Within PBEsol, B2 AlRu (Pm-3m) (-1% [111] uniaxial strain) is found to have an atomic volume of 13.1 A^3/atom. As measured, unstrained AlRu (Pm-3m) has a volume of 13.39 Å³/atom (diffraction).
NiCu3 (Cmmm) was studied in PET-OMat-S (machine-learned potential), where its atomic volume equals 11.5 A^3/atom.
Within LDA, Cs2Ni3P2I2 (Fmm2) (external pressure of 2 GPa) is found to have an atomic volume of 24.1 A^3/atom.
PbCdI4 (P3m1) ((0001) plane strained biaxially by +1.2%) was studied in PBE+D3(BJ), where its atomic volume equals 39.0 A^3/atom.
Within PW91, CsCl-type TiRu (+1.2% [110] uniaxial strain) is found to have an atomic volume of 14.7 A^3/atom. Measurements on unstrained TiRu (Pm-3m) find a volume of 14.47 Å³/atom (diffraction).
In2PAs (P3m1) (-0.5% uniaxial strain along [0001]) was studied in PET-OMat-S (machine-learned potential), where its atomic volume equals 28.0 A^3/atom.
Ti3W3Ir2 (Pmm2) was studied in PBEsol, where its atomic volume equals 15.2 A^3/atom.
ordered HfSn0.5Si0.25Ge0.25O4 (P-4m2) was studied in MACE-MPA-0+D3(BJ) (machine-learned potential), where its atomic volume equals 12.3 A^3/atom.
MoSO6 (Pmn21) was studied in rev-vdW-DF2, where its atomic volume equals 13.7 A^3/atom. In experiments on MoSO6 (C2/c), the volume is 14.02 Å³/atom (diffraction).
Within PET-MAD-S 1.6 (machine-learned potential), SnSi5 (P3m1) ((0001) plane strained biaxially by -1%) is found to have an atomic volume of 22.0 A^3/atom.
Within PBEsol, LaRu3Si2 (P6/mmm) (starting from the P63/m structure) is found to have an atomic volume of 16.4 A^3/atom. Measurements on LaRu3Si2 (P63/m) find a volume of 16.55 Å³/atom (diffraction).
AuCu3Sn4 (C2/m) ((001) plane strained biaxially by -0.75%) was studied in PBEsol, where its atomic volume equals 19.2 A^3/atom.
Within RPBE+D3, CuAu-I ordered InGaAs2 (P-4m2) is found to have an atomic volume of 26.3 A^3/atom.
Within LDA, 2H-SnS2 (P-3m1) is found to have an atomic volume of 21.4 A^3/atom.
Within MACE-MPA-0 (machine-learned potential), MnNiS2 (Fd-3m) is found to have an atomic volume of 14.8 A^3/atom.
Within PBEsol, Ti2PdNiSi4 (Pm) (external pressure of 1.5 GPa) is found to have an atomic volume of 13.7 A^3/atom.
Al2AsSb (P3m1) (+1% uniaxial strain along [0001]) was studied in PBE+D3(BJ), where its atomic volume equals 25.9 A^3/atom.
NbV3S4Se4 (P3m1) was studied in PBE+D3(BJ), where its atomic volume equals 18.4 A^3/atom.
RbPdNiF5 (Imma) was studied in PBE+U, where its atomic volume equals 15.9 A^3/atom.
Within Tersoff (force field), open-framework Si (Si24) (Cmcm) is found to have an atomic volume of 22.0 A^3/atom. When Si (Fd-3m) is measured, the volume is 20.02 Å³/atom (298 K, diffraction).
Within PET-OMAD-S+D3(BJ) (machine-learned potential), beta-cristobalite silicon(IV) oxide (Fd-3m) is found to have an atomic volume of 17.0 A^3/atom. Experiment gives it a volume of 15.04 Å³/atom (diffraction).
Ti3MoCo2 (Fmm2) (+2% uniaxial strain along [100]) was studied in SevenNet-0 (machine-learned potential), where its atomic volume equals 14.5 A^3/atom.
Within r²SCAN, pyrochlore silver tantalate is found to have an atomic volume of 14.1 A^3/atom. When AgTaO3 (R3c) is measured, the volume is 12.10 Å³/atom (diffraction).
Within LDA, SnO (tin(II) oxide) (Pmn2_1) is found to have an atomic volume of 17.3 A^3/atom. As measured, SnO (P4/nmm) has a volume of 17.48 Å³/atom (diffraction).
ZrTeO5 (Amm2) was studied in PET-OMAD-S (machine-learned potential), where its atomic volume equals 15.1 A^3/atom.
ordered Ga0.5Al0.5Sb (Cm) ((001) plane strained biaxially by +1.6%) was studied in LDA, where its atomic volume equals 28.8 A^3/atom.
Within PET-MAD-S 1.6 (machine-learned potential), brownmillerite barium indium oxide (-0.75% [100] uniaxial strain) is found to have an atomic volume of 17.0 A^3/atom. Measurements on unstrained Ba2In2O5 (Ima2) find a volume of 16.97 Å³/atom (diffraction).
TiNbAlC (P-6m2) (+1% biaxial strain in the (0001) plane) was studied in TPSS, where its atomic volume equals 14.4 A^3/atom.
Within PET-MAD-S 1.6 (machine-learned potential), HfNbN2 (P-6m2) is found to have an atomic volume of 11.1 A^3/atom.
Within PBEsol, PtNi3GeSi3 (Pm) (+2.4% uniaxial strain along [010]) is found to have an atomic volume of 13.0 A^3/atom.
Cs2PbSnI6 (P4/mmm) was studied in PBEsol, where its atomic volume equals 49.6 A^3/atom.
orthorhombic perovskite barium metatitanate (external pressure of 4 GPa) was studied in PET-MAD-S 1.6 (machine-learned potential), where its atomic volume equals 12.6 A^3/atom. Experiment gives BaTiO3 (Amm2) at ambient pressure a volume of 12.87 Å³/atom (diffraction).